PdPt4Ag4 (I4/mmm); LDA (remark: doubtful: it includes the strain energy of another functional's geometry); ΔE_mix vs. I4/mmm Pd5Ag4 and I4/mmm Pt5Ag4: 6.500 meV/atom
Mg3Zr2 (R-3m), (0001) biaxial strain, ε = +3%; HISS; calculated band-gap energy: 0.00 eV
Cs2AuBr (Fm-3m); vdW-DF3-opt2; formation energy per atom: -1.20 eV atom⁻¹
Ti4MoIr3 (I4/mmm); HISS; calculated band-gap energy: 0.00 eV
CoWMo6 (C2/m); r2SCAN (remark: not the ground state); density ρ: 11.16 g/cm^3; average distance from each atom to its closest neighbor: 2.684 Å; a-axis length: 5.400 Å; b: 8.830 Å; c: 5.415 Å; β (conventional cell): 109.4 deg
Os2S5 (C2/m); MACE-MPA-0 (machine-learned potential); polycrystalline shear modulus in the Voigt-Reuss-Hill approximation: 22.77 GPa; Young's modulus (Voigt–Reuss–Hill average): 59.93 GPa; Poisson's ratio (Hill): 0.316; polycrystalline longitudinal sound velocity: 3.666 km/s; polycrystalline transverse sound velocity: 1.902 km/s; Debye temperature from elastic constants: 232.1 K
ZrTe (P4/nmm); LDA; volume per atom: 23.4 Å^3/atom; vs measured: ZrTe (P-6m2): volume 23.68 Å³/atom (diffraction)
Sr2IrRuFe2Ge4 (C222); HSE06; formation energy per atom: -0.44 eV atom⁻¹
Y2SiTe (C2/m); HSE06; calculated band-gap energy: 0.00 eV
ScAgCuIn (F-43m), (001) biaxial strain, ε = +2%; AM05; volume per atom: 17.5 Å^3/atom
In2GaAsP2 (I-4m2); PBEsol; calculated smallest valence-to-conduction band gap at the same k-point: 0.382 eV
LaIrH6 (R-3m), +2.4% biaxial strain in (11-20), no Poisson relaxation; r2SCAN (remark: without LO-TO splitting); highest optical phonon frequency at Γ: 2135 1/cm
HfZrInGa (P4mm); PBEsol; volume per atom: 19.4 Å^3/atom
MgCdZnS3 (P3m1); PBEsol on HSE06 bands + spin-orbit coupling; electron mobility (directional average, 300 K): 300.2 cm² V⁻¹ s⁻¹; 300 K electron mobility parallel to the basal plane: 302.6 cm² V⁻¹ s⁻¹; 300 K electron mobility along the crystallographic c-axis: 295.4 cm² V⁻¹ s⁻¹; average electron mobility μe parallel to the strain plane at 300 K: 302.6 cm² V⁻¹ s⁻¹; electron drift mobility at 300 K, perpendicular to the strain plane: 295.4 cm² V⁻¹ s⁻¹; μh (300 K, directional average): 15.60 cm² V⁻¹ s⁻¹
BaPdZn2 (R-3m), (0001) biaxial strain, ε = +3.6%; r2SCAN; lattice strain perpendicular to the (0001) planes: -2.078 %
Sc3GaAlN5 (R3m); HSE06; calculated band-gap energy: 3.49 eV
ordered Ga0.375Al0.625As (R3m); PET-OMAD-S (machine-learned potential); formation energy per atom: -0.38 eV atom⁻¹
Sr2Cu2SSeF2 (P4mm); PBEsol (remark: without LO-TO splitting); highest optical phonon frequency at Γ: 314 1/cm
Zn2MoWS8 (P2); r2SCAN+rVV10; density ρ: 4.512 g/cm^3; average distance from each atom to its closest neighbor: 2.274 Å; a-axis length: 5.574 Å; b: 7.720 Å; c: 5.735 Å; β (conventional cell): 95.84 deg
Al3PAs2 (Imm2), (001) biaxial strain, ε = -1.5%; r2SCAN; volume per atom: 21.7 Å^3/atom
BeCd2Zn2Te5 (Imm2); HSE06; calculated smallest valence-to-conduction band gap at the same k-point: 2.085 eV
Ti2TaWC4 (P2/m); PBEsol; lowest optical phonon frequency at Γ (imaginary shown as negative): 117.8 1/cm; electron-phonon coupling parameter: 0.694; mean free path of electrons at 300 K: 4.199 nm
MgZn2P2 (P-3m1); PBEsol; incompressibility: 79 GPa
BiInO3 (Pna21), +2.4% biaxial strain in the (001) plane; r2SCAN; lowest optical phonon frequency at Γ (imaginary shown as negative): 49.71 1/cm; direction-averaged optical dielectric constant: 5.523; polarization-averaged long-wavelength refractive index: 2.350